Simulation summary

Zn4PbGeO8 [F-43m]; HSE06; calculated direct band gap 1.940 eV
BaHBrCl [Pm], ε_biax = +1% in the (001) plane; HSE06; calculated direct band gap 6.245 eV
chalcopyrite magnesium silicon nitride; r2SCAN; calculated direct band gap 4.274 eV; vs experiment: MgSiN2 (Pna21): smallest direct gap = 6.35 eV (film, optical transmittance)
6H-SiC [P63mc], +0.8% biaxial strain in the (0001) plane; GW (G0W0 from HSE06); calculated direct band gap 4.423 eV; vs experiment: unstrained SiC (3C, F-43m): smallest direct gap = 6.0 eV (298 K)
Zn3ScAlS6 [R3m]; r2SCAN+D3(BJ)-ATM; calculated direct band gap 1.375 eV
MgCdZnO3 [P3m1], at 10 GPa; PBEsol0; calculated direct band gap 2.678 eV
In2B3P4As [R3m]; HSE06 (remark: doubtful); calculated direct band gap 0.537 eV
Ba2Sc2O5 [C2/m]; r2SCAN; calculated direct band gap 4.363 eV
NaK3TiS4 [P-43m]; evGW0@PBEsol; calculated direct band gap 3.829 eV
Ba2SrCdS4 [Cmmm]; WC; calculated direct band gap 1.107 eV
Tl2Na2TiTe4 [C222]; r2SCANh; calculated direct band gap 2.299 eV
PbCl2-type barium fluoride; PBEsol; calculated direct band gap 7.048 eV; vs experiment: BaF2 (Fm-3m): smallest direct gap = 11.0 eV (far-UV reflectance)
Cs2KZrOH5 [I4mm], uniaxial [100] strain of +1%; HSE06; calculated direct band gap 3.755 eV
KAgCl2 [R-3m], on the lattice of KAuCl2; DD-RSH-CAM; calculated direct band gap 8.093 eV
BaGa2SiN4 [I-42m]; HSE06; calculated direct band gap 1.575 eV
Ga2AlPAs2 [P3m1], under 8 GPa; HSE06; calculated direct band gap 2.559 eV
GaAlB2N4 [R3m]; HSE12; calculated direct band gap 5.474 eV
MgYScHfO6 [R3]; MVS; calculated direct band gap 5.453 eV
In2Al4P3Sb3 [P3m1], ε_biax = -2% in the (11-20) plane; HSE06; calculated direct band gap 0.254 eV; strain energy 9.074 meV per atom; half-trace of the in-plane stress tensor (compression negative) -2.778 GPa
TiSiO4 [I-4], +3% biaxial strain in the (001) plane; HSE12s; calculated direct band gap 6.211 eV
NaMg4PAs2 [P4/mmm]; HSE06; calculated direct band gap 1.734 eV
Ga5AlAs6 [P3m1]; HSE06; calculated direct band gap 1.439 eV
PbMg3SeTe3 [Pmm2]; optB88-vdW; calculated direct band gap 2.034 eV
Al6NP5 [Pmm2]; GW (G0W0 from r2SCAN); calculated direct band gap 1.482 eV
LuMoO4Br [P-1]; MGGAC; calculated direct band gap 2.893 eV
half-Heusler ZrPdSn, ε_biax = +1% in the (111) plane; evGW@r2SCAN; calculated direct band gap 1.665 eV
La3Tl3S3TeSe2 [Cm]; DD-r2SCANH; calculated direct band gap 2.838 eV
boron monoselenide [Fmm2]; DD-r2SCANH; calculated direct band gap 4.190 eV
magnesium sulfide [P4_2/mnm]; HSEsol; calculated direct band gap 4.361 eV
B1 magnesium selenide; HSE06; calculated direct band gap 3.559 eV; vs experiment: MgSe (zincblende, F-43m): band gap = 4.0 eV
titanium(IV) nitride [I-43d], in the Zr3N4 lattice; DD-RSH-CAM; calculated direct band gap 1.230 eV
GeSSe [Pmn2_1]; r2SCAN+D3(BJ) (remark: doubtful: the gap is so narrow that the bands may be crossed or inverted); calculated direct band gap 0.371 eV